1. Heusler Fe$_2$MnSi: MACE-MPA-0 (a learned potential that was trained on PBE), at its own relaxed structure and not DFT's volume 10.8 Å³ per atom [measured: volume = 10.92 Å³/atom (diffraction)]
2. O$_7$V$_4$ in P-1: HSEsol calculated band gap 1.94 eV [measured: band gap = 0.15 eV]
3. C16 Al$_2$Cu: MS2 shear modulus (isotropic average) 48.5 GPa, orientation-averaged Young's modulus 127 GPa, orientation-averaged Poisson's ratio 0.310, elastic stiffness constant C$_{11}$ 197 GPa, elastic stiffness constant C$_{12}$ 71.6 GPa, elastic stiffness constant C$_{13}$ 63.8 GPa [measured: shear modulus = 41.4 GPa (4.2 K, ultrasonic pulse-echo), Young's modulus = 110 GPa, Poisson's ratio = 0.34]
4. zincite (OZn): PBE+D3 maximum Gamma-point phonon wavenumber with the LO-TO correction 534 1/cm [measured: zone-centre LO phonon = 591 cm⁻¹ (wurtzite, E1, Raman)]
5. In4Te3 in Pnnm, on the r2SCAN+rVV10 structure: G₀W₀@r2SCAN calculated band gap 0.57 eV [measured: band gap = 0.46 eV]
6. L12 Al$_3$Sc in Pm-3m: r2SCAN+D4 shear modulus (isotropic average) 82.3 GPa, orientation-averaged Young's modulus 192 GPa, orientation-averaged Poisson's ratio 0.168, elastic stiffness constant C$_{11}$ 202 GPa, elastic stiffness constant C$_{12}$ 43.5 GPa, elastic stiffness constant C$_{13}$ 43.5 GPa [measured: shear modulus = 68 GPa (L1_2, 298 K), Young's modulus = 166 GPa (L1_2, 298 K), Poisson's ratio = 0.22 (L1_2, 298 K)]
7. PrScO3 in Pnma: PBE0 static dielectric constant ε$_0$ 23.1 [measured: PrScO3 (Pnma): static permittivity = 29 (film, along b, microwave microscopy)]
8. CeIn$_3$ in Pm-3m: revTPSS (remark: in its own antiferromagnetic order) net magnetic moment μ 0.00 μ_B/atom
9. Bi$_2$Cl$_3$Cs$_3$I$_6$ in P-3m1: r2SCAN+D3 enthalpy of formation -1.32 eV atom⁻¹
10. EuZn2P2 in P-3m1: r2SCAN+D3 enthalpy of formation -0.87 eV atom⁻¹
11. Ba3V2O8 in R-3m, on the r2SCAN structure: PBEsol with its own U and V calculated band gap 5.05 eV [measured: band gap = 3.57 eV (powder, UV-vis diffuse reflectance)]
12. O$_4$WZn in P2/c: PBE, Reuss's bound, as under hydrostatic pressure bulk elastic modulus 122 GPa [measured: bulk modulus = 153 GPa (ultrasonic velocities)]
13. B1 MgO: MACE-MPA-0 (a learned potential that was trained on PBE), at its own relaxed structure and not DFT's volume 9.6 Å³ per atom [measured: volume = 9.35 Å³/atom (300 K, diffraction)]
14. rock salt CaSe: RPBE elastic stiffness constant C$_{33}$ 91.3 GPa, elastic stiffness constant C$_{44}$ 26.3 GPa, elastic stiffness constant C$_{66}$ 26.3 GPa
15. CrSi in P2$_1$3: vdW-DF2 volume 12.8 Å³ per atom [measured: volume = 12.33 Å³/atom (diffraction)]
16. xenotime O$_4$PTm: r2SCAN+D4 enthalpy of formation -3.39 eV atom⁻¹ [measured: formation enthalpy = -1965 kJ/mol (powder, 298.15 K, oxide-melt solution calorimetry)]
17. diopside (CaMgSi2O6) in C2/c: r2SCAN+D3 enthalpy of formation -3.24 eV atom⁻¹ [measured: formation enthalpy = -3200.6 kJ/mol, or -3.3172 eV/atom (diopside, 298 K)]
18. orthorhombic Ca$_2$Ge: r2SCAN0 enthalpy of formation -0.73 eV atom⁻¹
19. modified-fluorite O$_2$Ru: PBE+D3 lattice parameter a 4.852 angstrom [measured: a = 4.859 Å (time-of-flight neutron powder diffraction)]
20. antiferroelectric orthorhombic NaNbO$_3$ in Pbcm, using the r²SCAN-relaxed structure: B3LYP calculated direct band gap 4.23 eV [measured: smallest direct gap = 4.45 eV (295 K, spectroscopic ellipsometry)]
21. cubic BH$_4$Rb in F-43m: DFT (LDA) volume 12.3 Å³ per atom
22. antifluorite K2Se in Fm-3m: DFT-r2SCAN lattice parameter a 7.682 angstrom [measured: a = 7.692 Å (antifluorite)]
23. GaMnNi$_2$ in Fm-3m: DFT-PBEsol lattice parameter a 5.711 angstrom [measured: a = 5.796 Å (L21, polycrystal, 298 K, X-ray diffraction)]
24. CePt in Cmcm: optB86b-vdW spin magnetic moment of Ce 0.54 μB
25. yttrium iron garnet (Fe$_5$O$_{12}$Y$_3$): PBE+D3 shear modulus (isotropic average) 67.0 GPa, orientation-averaged Young's modulus 175 GPa, orientation-averaged Poisson's ratio 0.308, elastic stiffness constant C$_{11}$ 241 GPa, elastic stiffness constant C$_{12}$ 107 GPa, elastic stiffness constant C$_{13}$ 107 GPa [measured: shear modulus = 78.33 GPa (garnet, 293 K, Hill average of single-crystal elastic constants, ultrasonic pulse), Young's modulus = 200 GPa (microwave ferrite substrate), Poisson's ratio = 0.294 (garnet, cubic, 293 K, Hill average of single-crystal constants, ultrasonic pulse), C11 = 269 GPa (single crystal), C12 = 110.6 GPa (298 K, ultrasonic velocities)]
26. Mn$_2$Nb Laves phase: rev-vdW-DF2 lattice parameter a 4.782 angstrom, lattice parameter c 7.858 angstrom [measured: a = 4.89, c = 8 Å (C14, powder, second phase present, XRD Rietveld)]
27. IrNa$_2$O$_3$ in C2/m: revPBE (remark: without LO-TO splitting) highest-frequency Γ mode without LO–TO splitting 532 1/cm
28. hexagonal CuS: HSEsol (remark: without LO-TO splitting) highest-frequency Γ mode without LO–TO splitting 519 1/cm [measured: CuS (P63/mmc): highest zone-centre phonon = 475 cm⁻¹ (film, Raman spectroscopy)]
29. Ge$_3$La$_5$ in P6$_3$/mcm: optB86b-vdW enthalpy of formation -0.72 eV atom⁻¹
30. Fe$_2$Mo$_3$O$_8$ in P6$_3$mc: B3LYP enthalpy of formation -1.99 eV atom⁻¹
31. corundum-type O$_3$Ti$_2$: AM05 lattice parameter a 5.040 angstrom, lattice parameter c 13.882 angstrom [measured: a = 5.149, c = 13.642 Å (corundum, 298 K)]
32. fluorite-type F$_2$Pb: RPBE volume 18.9 Å³ per atom [measured: volume = 18.02 Å³/atom (diffraction)]